Computed values

Within r²SCAN+U+rVV10 with independent particles and G0W0's gap, CdCl2-type CoCl$_{2}$ (on the r2SCAN+U+rVV10 structure) is found to have an electronic dielectric constant of 3.76.
In experiments on KBr (Fm-3m), the bulk modulus is 15.2 GPa. NaCl-type KBr was studied in HSE06, where its compression modulus equals 14 GPa.
Experiment gives CuI (F-43m) a highest zone-centre phonon of 133 cm⁻¹ (single crystal, 80 K, Raman). γ-CuI (F-43m) was studied in PET-OMat, harmonic, on a structure that the potential relaxed and DFT didn't (remark: without LO-TO splitting), where its ω$_{max}$(Γ) equals 124 cm-1.
In the lab, CoP (Pnma) shows a formation enthalpy of -125.6 kJ/mol (298 K, relative to white phosphorus). Within MS2, CoP (Pnma) is found to have a formation enthalpy of -0.45 eV per atom.
cubic Hf$_{3}$N$_{4}$ (I$\bar{4}$3d) was studied in PBE0, where its elastic modulus C$_{33}$ equals 425 GPa, its elastic modulus C$_{44}$ equals 121 GPa and its elastic modulus C$_{66}$ equals 121 GPa.
In the lab, Pb2CsBr5 (I4/mcm) shows a bulk modulus of 11.5 GPa (tetragonal layered, high-pressure diffraction). tetragonal Pb$_{2}$CsBr$_{5}$ was studied in revPBE+D3, Reuss's bound, as under hydrostatic pressure, where its compression modulus equals 13 GPa.
CdCl$_{2}$ (R$\bar{3}$m) was studied in PBEsol, where its highest vibrational frequency at Γ including longitudinal-transverse optical splitting equals 231 cm-1.
CaPtO3 (Cmcm) was studied in r²SCANh, where its calculated E$_{g}$ equals 2.69 eV.